First-principles data

The (101) surface of β-BaZn2As2 in I4/mmm (7.8 Å film) was studied in PBE, where its E_vac − E_VBM equals 4.3 eV.
Within PBEsol, RhCo in R-3m (remark: doubtful: it includes the strain energy of another functional's geometry) is found to have an E_form of 0.1 eV atom⁻¹.
Within PBE, a neutral S vacancy in tetragonal SiS2 in I-42d (24-atom cell, Si-rich) is found to have a formation energy of 1.2 eV.
Within LDA, a 2D slab of 1T-tantalum disulfide in P-3m1 (thickness 1 layer) is found to have a workfunction of 5.3 eV. Measurements on TaS2 (P-3m1) find a work function of 5.2 eV.
Within PBE, the (001) surface of Co2Cu in P2/m (6.1 Å film) is found to have a density of electronic states g(E) within roughly 0.2 eV on either side of the Fermi level of 0.962 states/eV per atom, a spin polarization ratio near the Fermi energy of -68.65 % and a largest on-site spin moment of 1.715 Bohr magnetons.
A 2D slab of MoS6TiW in Cm (2 ML) was studied in optB88-vdW, where its calculated bandgap energy equals 0.2 eV.
GeSn7 in P-43m was studied in GFN1-xTB (tight binding), where its S-wave velocity of the polycrystalline material equals 1.720 km/s and its θD from the mean sound velocity equals 180.6 K.
A sheet of In2GaSeS3 in P3m1 (1 layer) was studied in r2SCAN+rVV10 (remark: doubtful: it includes the strain energy of another functional's geometry), where its E_form equals -0.6 eV atom⁻¹.
Within PBEsol, Sb substituting for Pb (site 1 of 3) in Pb3Sn2S2Se3 in Cm (1 in 9) is found to have a unit-cell parameter a of 7.243 Å, a b-axis length of 4.132 Å, a unit-cell edge length c of 17.67 Å, an average distance from the impurity site to the 6 nearest atoms of 2.852 Å and a change in cell volume per atom of -0.870 %.
Within HSE06@PBE, AlIn2N3(100) surface in Cmc2_1 (5.1-Å-thick slab) is found to have a calculated bandgap energy of 1.4 eV.
Within PET-OMat-S+D3(BJ) (machine-learned potential), In2GaAl3Sb6 in C2 is found to have a bulk modulus B of 47 GPa.
MoO3 in Cmcm was studied in PET-OMAD-S (machine-learned potential), where its mean atomic volume equals 14 Å³ per atom. In the lab, MoO3 (Pnma) shows a volume of 12.68 Å³/atom (293 K, diffraction).
A sheet of 14H-CdI2 in P3m1 (1 layer) was studied in LDA, where its calculated bandgap energy equals 2.3 eV. When bulk CdI2 (phase not stated) is measured, the band gap is 3.1 eV (bulk).
CuLa2Si(110) surface in P4/mmm (10.3-Å-thick slab) was studied in LDA, where its workfunction equals 3.3 eV.
rutile GeO2 in P42/mnm was studied in PBE+D3(BJ) (remark: doubtful: it includes the strain energy of another functional's geometry), where its E_form equals -1.7 eV atom⁻¹. As measured, it has a formation enthalpy of -580.1 kJ/mol (298.15 K).
Within r2SCAN, the neutral V_Ag defect in cuprite-type silver oxide in Pn-3m (supercell size: 48 atoms, chemical potential limit: Ag-rich) is found to have a formation energy of 1.0 eV.
Within PBEsol0, Al2InO6Sc in P2_1/c is found to have a calculated minimum vertical band gap of 4.121 eV.
Within PET-MAD-S 1.6 (machine-learned potential), InGa2Al3P6 in Cm is found to have an arithmetic mean of the Voigt and Reuss shear moduli of 44.36 GPa, a polycrystalline Young's modulus (Hill) of 111.5 GPa, a maximum zone-centre vibrational frequency of the computational cell of 425.8 cm⁻¹, a GaAlP2–InAlP2 mixing energy (R3m endmembers as reference) of -2.266 meV/atom, a Poisson's ratio νH in the Hill approximation of 0.257 and a Vickers hardness (empirical model) of 6.698 GPa.
Within r2SCAN, Ag4Na2S3 in C2/m is found to have a mean atomic volume of 20 Å³ per atom.
BrPZn2 in P3m1 was studied in SevenNet-l3i5+D3(BJ) (machine-learned potential), where its mean atomic volume equals 23 Å³ per atom.
Within RPBE, indium antimonide(110) surface (4.6-Å-thick slab) is found to have a calculated bandgap energy of 1.2 eV. Measurements on bulk InSb (zincblende, F-43m) find a band gap of 0.17 eV (300 K).
Within PBEsol, the (010) surface of MgAl5 in C2/m (5.8 Å film) is found to have a surface energy γ of 1.0 J m-2.
N3Ti2Zr in P-3m1 was studied in PBE, where its unit-cell parameter a equals 3.095 Å and its unit-cell edge length c equals 7.558 Å.
C6Li(10-10) surface in P6/mmm (11.2-Å-thick slab) was studied in PBEsol, where its surface energy γ equals 4.1 J m-2.